An Y(Zr) center (next to 2 S and 4 Se) in monoclinic ordered Hf₀.₂₅Zr₀.₇₅S₀.₇₅Se₁.₂₅ in Cm (substituted fraction x = 1/6) was studied in HSE06+D3(BJ), where its computed largest eigenvalue gap in the neighborhood of the Fermi level equals 1.056 eV and its computed occupied-unoccupied gap equals 0.000 eV.
orthorhombic ZnSbI in Cmcm was studied in DD-RSH-CAM, where its computed largest eigenvalue gap in the neighborhood of the Fermi level equals 1.504 eV and its computed occupied-unoccupied gap equals 1.504 eV.
orthorhombic Cd₂HgS₂Se in Imm2 was studied in HSE06, where its computed largest eigenvalue gap in the neighborhood of the Fermi level equals 1.177 eV and its computed occupied-unoccupied gap equals 1.177 eV.
A Cl(S) center (site 1 of 3) in orthorhombic Pb₅CdS₃Se₃ in Pmm2 (substituted fraction x = 1/6) was studied in HSE06, where its computed largest eigenvalue gap in the neighborhood of the Fermi level equals 0.742 eV and its computed occupied-unoccupied gap equals 0.000 eV.
A Cd(Mg) center in ringwoodite (magnesium orthosilicate) (substituted fraction x = 1/16) was studied in HISS, where its computed largest eigenvalue gap in the neighborhood of the Fermi level equals 7.302 eV and its computed occupied-unoccupied gap equals 7.302 eV. When undoped Mg2SiO4 (Pnma) is measured, the optical gap is 8.4 eV (optical absorption and reflectivity).
Within HSE06, a neutral Li vacancy (site 2 of 2) in Li2MgGeTe4 in I-4 (32-atom cell) is found to have a computed largest eigenvalue gap in the neighborhood of the Fermi level of 1.605 eV and a computed occupied-unoccupied gap of 0.000 eV.
Within CAM-B3LYP, powellite (calcium molybdate) is found to have a computed largest eigenvalue gap in the neighborhood of the Fermi level of 8.067 eV and a computed occupied-unoccupied gap of 8.067 eV. When it is measured, the band gap is 3.79 eV (tetragonal scheelite, powder, UV-vis diffuse reflectance).
A neutral V(Pb) center (next to 1 S and 5 Se) in orthorhombic ordered PbS₀.₁₂₅Se₀.₇₅Te₀.₁₂₅ in Cmmm (supercell of 32 atoms) was studied in r²SCAN-L, where its computed largest eigenvalue gap in the neighborhood of the Fermi level equals 0.865 eV and its computed occupied-unoccupied gap equals 0.000 eV.
A neutral Hᵢ center in cubic K₃TeH in Pm3̄m (supercell of 40 atoms) was studied in AM05, where its computed largest eigenvalue gap in the neighborhood of the Fermi level equals 1.606 eV and its computed occupied-unoccupied gap equals 0.000 eV.
A P(Te) center in monoclinic CuAlSeTe in Cc (substituted fraction x = 1/10) was studied in HSE06 (remark: doubtful: the k-mesh, or the interpolation on it, may be too coarse), where its computed largest eigenvalue gap in the neighborhood of the Fermi level equals 2.142 eV.
A neutral Na vacancy in NaC2O2 in P21/c (40-atom cell) was studied in r2SCAN, where its computed largest eigenvalue gap in the neighborhood of the Fermi level equals 2.781 eV and its computed occupied-unoccupied gap equals 0.000 eV.
A Ga(In) center in wolframite-type indium niobate (substituted fraction x = 1/4) was studied in HSE06, where its computed largest eigenvalue gap in the neighborhood of the Fermi level equals 4.782 eV and its computed occupied-unoccupied gap equals 4.782 eV.